[DFT-PBE] LiGd2RuO6 in P21/c: volume = 11.8 Å³ per atom
[r²SCAN+rVV10] HfI3 in P63/mcm: density = 6.26 g/cm³, energy above competing phases = -38 meV/atom, cohesive energy = 3.76 eV/atom, states at Fermi level = 0.33 per eV per atom
[DFT-PBE] intermetallic Zr2NbTl in Fm-3m: volume = 21.5 Å³ per atom
[r²SCAN+rVV10] Cs2AgPS4 in P-1: net magnetic moment = 0.00 μB per atom
[DFT-r2SCAN] LaB3O6 (lanthanum metaborate) in P2_1: volume = 9.0 Å³ per atom [lab value: LaB3O6 (C2/c): volume 10.60 Å³/atom (diffraction)]
[DFT-HSE06] lithium gold selenide (Li3AuSe2) in Ibam: calculated band gap = 2.86 eV
[r²SCAN+rVV10] intermetallic FeCoPt2 in R-3m: net magnetic moment = 1.40 μB per atom
[r²SCAN+U+rVV10] FeWCl6 in P1: formation energy = -1.10 eV per atom
[DFT-r2SCAN] magnesium vanadium oxide (MgVO2) in R-3m: bulk modulus = 178 GPa
[DFT-PBE] β-pyrochlore RbOs2O6: volume = 14.8 Å³ per atom [lab value: volume 14.34 Å³/atom (2 K, diffraction)]
[r²SCAN+U+rVV10] Mn2Si2O7 in C2/m: largest atomic moment = 3.30 μB, magnetisation = 0.00 T, lead of parallel spins over the best other order = -9.5 meV per magnetic atom
[DFT-HSE06] barium manganese palladium oxide (Ba3MnPdO5) in C2/c: calculated least direct gap = 1.54 eV, density = 6.43 g/cm³, energy above competing phases = 102 meV/atom